We ran PBEsol on the (001) surface of Ti2WGe6 in C222 (13.4 Å film) and found that its computed band gap is 0.00 eV.

We ran r2SCAN on MgAlSi4 in P2/m, no. 10 (remark: doubtful) and found that its density of states N(E) averaged over approximately E_F ± 0.4 eV is 0.221 states/eV per atom and its excess enthalpy over a mechanical mixture of R-3m MgSi2 and R-3m AlSi2 is 11.89 meV/atom.

When NaAgAu2F8 in I422, no. 97 is calculated with PET-MAD-S 1.6 (machine-learned potential), the Hill-averaged shear modulus G_H is 16.65 GPa, the aggregate Young's modulus Y (VRH) is 44.32 GPa, the maximum zone-centre vibrational frequency of the computational cell is 547.9 cm^-1, the excess enthalpy over a mechanical mixture of I4/mcm AgAuF4 and I4/mcm NaAuF4 is 0.015 meV/atom, the ν_H is 0.331 and the aggregate compressional wave velocity V_P is 3.173 km/s.

We ran HSE06 on the (001) facet of PdP2 in C2/c, no. 15 (9.9 Å film) and found that its computed band gap is 0.00 eV. When bulk PdP2 (C2/c) is measured, the band gap is 0.65 eV.

We ran HSE06 on ordered Sn0.2Si0.8C in I-4m2, no. 119 and found that its computed band gap is 1.94 eV.

We ran MACE-MPA-0 (machine-learned potential) on SrSnP in P4/nmm, no. 129 and found that its cell volume per atom is 28.9 Å³/atom.

We ran PBEsol on the (001) surface of Ni2Si in Pnma (7.0 Å film) and found that its average nearest-neighbour interatomic distance is 2.280 Å, its slab thickness between the outermost nuclei is 5.836 Å and its shortest nearest-neighbor distance is 2.187 Å.

When ordered W0.5Mo0.5Se2 in P-6m2, no. 187 is calculated with r²SCAN+D3(BJ), the computed largest gap near E_F is 1.015 eV and the computed E_gap (HOMO-LUMO) is 1.015 eV. Experiment gives W0.5Mo0.5Se2 (monolayer, P63/mmc) an optical gap of 1.57 eV (monolayer, 300 K, photoluminescence).

We ran PBEsol+D3(BJ) on a neutral O interstitial in AlIn3N4 in P-43m (32-atom cell) and found that its computed largest gap near E_F is 0.228 eV and its computed E_gap (HOMO-LUMO) is 0.228 eV.

We ran LDA on the (010) surface of TiO2-II in Pbcn (5.4 Å film) and found that its average nearest-neighbour interatomic distance is 1.822 Å, its slab thickness between the outermost nuclei is 4.265 Å and its shortest nearest-neighbor distance is 1.796 Å.

We ran LAK on a neutral Si-on-Nb antisite defect (Si(Nb)) in NbSi2 in P3_212, no. 153 (27-atom cell) and found that its density of states N(E) averaged over approximately E_F ± 0.4 eV is 0.287 states/eV per atom.

We ran revPBE on Fe4Ni in C2/m and found that its density of states N(E) averaged over approximately E_F ± 0.2 eV is 0.931 states/eV per atom, its spin polarisation of the electronic states near the Fermi level is -30.67 % and its highest spin magnetic moment among all atomic sites is 2.459 μB.